Computed values

| crystal | symmetry | case | functional | remark | result | measured |
|---|---|---|---|---|---|---|
| monoclinic ZrO2 | P21/c, No. 14 | - | GGA-PBE | - | computed energy gap 3.63 eV | band gap 5.5 eV |
| La-Pb compound La3Pb7 | Cmmm, No. 65 | (100) surface, thickness t = 9.5 Å | PBE+D3(BJ) | - | vacuum work function 3.48 eV | - |
| titanium germanide TiGe2 | - | (010) slab, ca. 11 Å thick, outermost germanium exchanged for aluminum | GGA-PBE | - | vacuum work function 4.42 eV | - |
| Ti4AlN3 | P63/mmc | - | GGA-PBE | - | computed electronic gap between occupied and empty levels 0.000 eV | - |
| Ag2As2S3Te2Se | Cm | - | PET-OMat-S (machine-learned potential) | doubtful: the cell and its end members may not have kept one structure | mixing energy relative to Ag2As2S3Te3 and Ag2As2S3Se3 in the Cm structure -0.059 meV per atom | - |
| Hf2ZrSe3Te3 | P3m1, No. 156 | titanium dopant on a hafnium site (Ti_Hf) (site 2 of 2), 1/8 substitution | DFT-LDA | - | electronic DOS in a window of about ±0.4 eV centered on the Fermi energy 0.273 states/eV per atom | - |
| (010)-oriented ordered RuP0.5Sb0.5 surface | Pmn21, No. 31 | thickness t = 6.5 Å | GGA-PBE | - | vacuum work function 4.32 eV | - |
| (110)-oriented V surface | Im-3m, No. 229 | thickness t = 12.6 Å | GGA-PBEsol | - | surface energy 2.71 J m-2 | V (bcc, Im-3m): mean surface energy 2.5 J/m² |
| L10 PdPt | P4/mmm | - | WC | doubtful | electronic DOS in a window of about ±0.4 eV centered on the Fermi energy 1.566 states/eV per atom | - |
| Ga2Al2P3As | R3m, No. 160 | - | GGA-PBE | - | volume 21.5 Å^3/atom | - |
| tantalum niobium carbide Ta2NbC3 | P-3m1, No. 164 | (10-10) surface, thickness t = 8.2 Å | GGA-PBE | - | vacuum work function 4.22 eV | - |
| (100)-oriented D022 NbPd3 surface | I4/mmm, No. 139 | thickness t = 5.8 Å | r2SCAN meta-GGA | - | electronic DOS in a window of about ±0.2 eV centered on the Fermi energy 0.927 states/eV per atom | - |
| Ni-Cu-Al compound NiCuAl2 | P4/mmm, No. 123 | (110) surface, thickness t = 6.2 Å | GGA-PBE | - | surface energy 1.27 J m-2 | - |
| CoCu4 | C2/m | (100) surface, 14.6 Å film | GGA-PBE | - | net magnetic moment μ 0.29 μ_B/atom | - |
| NbP | I41md | (110) surface, 4.7 Å film | rSCAN | doubtful: it includes the strain energy of another functional's geometry | surface energy 2.10 J m-2 | - |
| Hf-Au compound Hf2Au | I4/mmm, No. 139 | (001) surface, thickness t = 5.8 Å | DFT-LDA | - | vacuum work function 4.20 eV | - |
| PdTa2S3Se3 | Cm | - | PBE+D3(BJ) | - | mean interlayer d-spacing 5.894 Å | - |
| Ga3AsSb2 | I-4m2 | (100) surface, 4.2 Å film | DFT-LDA | doubtful: it includes the strain energy of another functional's geometry | surface energy 0.57 J m-2 | - |
| scandium iron oxide ScFeO3 | R32, No. 155 | - | r2SCAN meta-GGA | not the ground state | net magnetic moment μ 1.00 μ_B/atom | - |
| Ti-Ta-Al compound Ti2TaAl3 | Pmmm, No. 47 | - | MACE-MPA-0 (machine-learned potential) | - | volume 16.3 Å^3/atom | - |
| Ge4SSe2Te | Pm, No. 6 | neutral tellurium vacancy (V_Te), relative to the pure elements, supercell of 32 atoms | rVV10 | - | formation energy E_f 1.57 eV | - |
| hafnium tungsten nitride HfWN2 | P3, No. 143 | - | r2SCAN meta-GGA | - | electronic DOS in a window of about ±0.4 eV centered on the Fermi energy 0.132 states/eV per atom | - |
| lithium zinc cadmium phosphide Li4ZnCd3P4 | P-43m, No. 215 | - | GGA-PBE | - | volume 18.3 Å^3/atom | - |
| MnCrGe2 | Fm-3m | (110) surface, 8.2 Å film | GGA-PBE | doubtful: it includes the strain energy of another functional's geometry | surface energy 0.46 J m-2 | - |